Calculated properties

Within GGA-PBE, the manganese rhodium germanide MnRhGe (Pnma) is found to have a cell volume per atom of 14.7 Å^3/atom. In experiments on MnRhGe (Ima2), the volume is 14.71 Å³/atom (diffraction). the Np-Mn compound NpMn2 (Fd-3m) was studied in r²SCAN, where its cell volume per atom equals 17.2 Å^3/atom. When it is measured, the volume is 15.75 Å³/atom (diffraction). Within r2SCAN+U, the chromium iridium fluoride CrIrF6 (R-3) is found to have a cell volume per atom of 11.8 Å^3/atom. the potassium platinum germanide K3Pt10Ge6 (Immm) was studied in r²SCAN, where its cell volume per atom equals 20.6 Å^3/atom. Within r²SCAN, the scandium ruthenium silicide Sc8Ru5Si3 (Pm-3m) is found to have a cell volume per atom of 16.7 Å^3/atom. TlCrS2 (Cm) was studied in GGA-PBE, where its cell volume per atom equals 22.3 Å^3/atom. Experiment gives TlCrS2 (R3m) a volume of 19.80 Å³/atom (diffraction). sudovikovite (PtSe2) was studied in rev-vdW-DF2, where its cell volume per atom equals 20.6 Å^3/atom. When it is measured, the volume is 20.18 Å³/atom (diffraction). Within HSEsol, the barium strontium calcium oxide Ba2SrCaO4 (P-3m1) is found to have a cell volume per atom of 17.2 Å^3/atom. ScRh3 (Pm-3m) was studied in r²SCAN, where its cell volume per atom equals 14.8 Å^3/atom. Measurements on it find a volume of 14.81 Å³/atom (diffraction). Ni15O16 (Cmmm) was studied in r2SCAN+U, where its cell volume per atom equals 9.3 Å^3/atom. CsPrCdTe3 (Cmcm) was studied in r²SCAN, where its cell volume per atom equals 40.3 Å^3/atom. Experimentally, it has a volume of 38.59 Å³/atom (293 K, diffraction). Within r2SCAN+U+rVV10, the strontium iron scandium oxide SrFeScO4 (P-1) is found to have a cell volume per atom of 13.6 Å^3/atom. Within GGA-PBE, chalcopyrite CuBSe2 is found to have a cell volume per atom of 17.3 Å^3/atom. Within r2SCAN+U, the copper iron chromium oxide CuFeCrO4 (Imma) is found to have a cell volume per atom of 10.4 Å^3/atom. Within r2SCAN+rVV10, the lithium chromium chloride Li2CrCl4 (C2/m) is found to have a cell volume per atom of 19.2 Å^3/atom. Experimentally, Li2CrCl4 (C2/c) has a volume of 20.39 Å³/atom (diffraction). the Ba-Pd-Ag-Pb compound BaPdAgPb2 (Cmce) (ISPIN = 1) was studied in r²SCAN, where its cell volume per atom equals 27.3 Å^3/atom.